Calculated properties

With MACE-MPA-0 (machine-learned potential), we obtain for cubic Ni8N [Fm-3m] a frequency of the lowest Γ-point optical mode (negative values denote imaginary frequencies) of 111.0 cm^-1. Calculations on tetragonal TiPd3Zn2 [P4/mmm] with SevenNet-l3i5 (machine-learned potential) yield a V/N of 15.0 Å³/atom. Calculations on hexagonal Hf4CuGaC2 [P-6m2] with DFT-HSE06 yield an electronic density of states near the Fermi level (within about 0.2 eV) of 0.391 states/eV per atom. With DFT-r2SCAN, we obtain for rhombohedral ScAl3N4 [R3m] (biaxial ε_∥ = -0.75%, (0001) plane) (remark: without LO-TO splitting) a highest Γ-point phonon frequency of 839 cm^-1. With r2SCAN+D4, we obtain for tetragonal AlB2P2As [I-4m2] (biaxial ε_∥ = -1.5%, (100) plane) an energy relative to the unstrained structure of 6.986 meV atom⁻¹ and a direction-averaged in-plane stress σ_ip (positive for tension) of -5.012 GPa. Calculations on CaIn2S3O [Cm] with DFT-r2SCAN (remark: doubtful) yield a hole eff. mass (directional harmonic avg.) of 0.691 m₀. With DFT-r2SCAN, we obtain for trigonal SnGe [P-3m1] (pressure: 4 GPa) a basal-plane resistivity scaling figure of merit (ρ_0λ) of 42.17 10⁻¹⁶ Ω m². Calculations on Zn2InPN4 [I-4] with PET-OMAD-S (machine-learned potential) yield a G_H of 74.20 GPa, a VRH Young's modulus of 194.3 GPa, an elastic stiffness constant C11 of 230.7 GPa, an elastic stiffness constant C12 of 126.7 GPa, an elastic stiffness constant C13 of 142.4 GPa and an elastic stiffness constant C33 of 245.7 GPa. Calculations on anatase TiO2 [I41/amd] (+1.6% uniaxial strain along [001], other dimensions held) with DFT (LDA) yield an energy relative to the unstrained structure of 1.755 meV atom⁻¹ and a longitudinal stress in uniaxial tension (+) or compression (−) of 3.189 GPa. Calculations on tetragonal TaWGeSi3 [P4mm] (biaxial ε_∥ = -0.8%, (100) plane) with DFT-HSE06 yield an electronic density of states near the Fermi level (within about 0.2 eV) of 0.185 states/eV per atom, an energy relative to the unstrained structure of 2.216 meV atom⁻¹ and a direction-averaged in-plane stress σ_ip (positive for tension) of -3.064 GPa. Calculations on MgTlO6Br [P312] with DFT-PBEsol (remark: without LO-TO splitting) yield a highest Γ-point phonon frequency of 609 cm^-1. With DFT (LDA), we obtain for Y3PdAg2 [P4/mmm] (at 1 GPa) a theoretical band gap E_g of 0.00 eV. Calculations on rhombohedral BaB2PbO6 [R-3] with HISS yield a frequency of the lowest Γ-point optical mode (negative values denote imaginary frequencies) of 85.99 cm^-1. Calculations on Ta6CN5 [P-31m] with DFT-r2SCAN yield a V/N of 10.7 Å³/atom. Calculations on monoclinic BaPbO3 [C2/m] (on the lattice of SrPbO3) with DFT-r2SCAN (remark: without LO-TO splitting) yield a highest Γ-point phonon frequency of 638 cm^-1. With PET-OMat-S (machine-learned potential), we obtain for tetragonal BaCuGe3 [I4mm] an elastic stiffness constant C44 of 38.82 GPa, a Poisson's ratio ν_H in the Hill approximation of 0.292, a longitudinal acoustic velocity (polycrystalline average) of 3.885 km/s, an aggregate shear-wave velocity V_S of 2.107 km/s and a Debye temperature from elastic constants of 250.4 K. Calculations on orthorhombic RuNO2F6 [Cmmm] (pressure: 6 GPa) with DFT (LDA) yield a V/N of 10.3 Å³/atom. With DFT-HSE06, we obtain for trigonal ZnSnSe [P3m1] a formation energy of -0.17 eV atom⁻¹. Calculations on orthorhombic SrCaZnAs2 [Cmc2_1] (biaxial ε_∥ = +1.6%, (100) plane) with PET-OMAD-S (machine-learned potential) yield a frequency of the lowest Γ-point optical mode (negative values denote imaginary frequencies) of 75.54 cm^-1. With DFT-PBEsol, we obtain for tetragonal BeInAlSe4 [I-4] a V/N of 23.6 Å³/atom. With DFT-r2SCAN, we obtain for RhIn2 [Fm-3m] (on the lattice of AuIn2) a frequency of the lowest Γ-point optical mode (negative values denote imaginary frequencies) of 111.2 cm^-1, an electron-phonon interaction constant lambda of 0.455 and a 300 K electron mean free path of 8.854 nm. Calculations on monoclinic Li2Tl2STe3 [C2] (biaxial ε_∥ = +0.5%, (001) plane) with DFT-PBEsol yield a theoretical band gap E_g of 0.60 eV. Calculations on cubic Co7Al [Fm-3m] (uniaxial strain ∥ [001]: +0.75%) with DFT-PBEsol yield an electronic density of states near the Fermi level (within about 0.2 eV) of 1.321 states/eV per atom, an electron spin polarization in an energy window around E_F of -62.52 %, a largest single-site spin moment (m_max) of 1.476 μB, an energy relative to the unstrained structure of 0.285 meV atom⁻¹ and a longitudinal stress in uniaxial tension (+) or compression (−) of 1.076 GPa. With DFT-HSE06, we obtain for rhombohedral trinickel boride [R-3c] an elastic stiffness constant C33 of 264.2 GPa, an elastic stiffness constant C44 of 63.37 GPa, a Poisson's ratio ν_H in the Hill approximation of 0.382, a longitudinal acoustic velocity (polycrystalline average) of 5.888 km/s, an aggregate shear-wave velocity V_S of 2.576 km/s and a Debye temperature from elastic constants of 405.3 K. Calculations on Heusler MnCo2Sb [Fm-3m] with DFT (LDA) yield a V/N of 12.6 Å³/atom. Calculations on tetragonal CaCu2As2 [I4/mmm] with DFT-r2SCAN yield a formation energy of -0.56 eV atom⁻¹. Calculations on orthorhombic yttrium indium oxide (pressure: 4.5 GPa) with HISS+SOC yield a theoretical band gap E_g of 5.54 eV. In experiments on YInO3 (P63cm) at ambient pressure, the band gap is 3.8 eV (powder, diffuse reflectance edge). Calculations on SrSF [C2/m] with HSEsol+SOC yield a bulk elastic modulus of 52 GPa. Calculations on trigonal Ca2ScS3 [P-3m1] (at the lattice parameters of Ca2YS3) with WC yield a theoretical band gap E_g of 0.00 eV. With DFT (LDA), we obtain for cubic ferroferric oxide [Fd-3m] (pressure: 5 GPa) a V/N of 8.9 Å³/atom. Experimentally, Fe3O4 (Fd-3m) at ambient pressure has a volume of 10.56 Å³/atom (diffraction). With DFT-PBEsol, we obtain for Cs5AuCl4 [I4/mmm] a Debye temperature from elastic constants of 119.5 K. Calculations on InAlS2 [C2/c] with PET-OMat-S (machine-learned potential) yield a G_H of 6.66 GPa, a VRH Young's modulus of 17.40 GPa, a Poisson's ratio ν_H in the Hill approximation of 0.307, a longitudinal acoustic velocity (polycrystalline average) of 2.708 km/s, an aggregate shear-wave velocity V_S of 1.429 km/s and a Debye temperature from elastic constants of 160.1 K.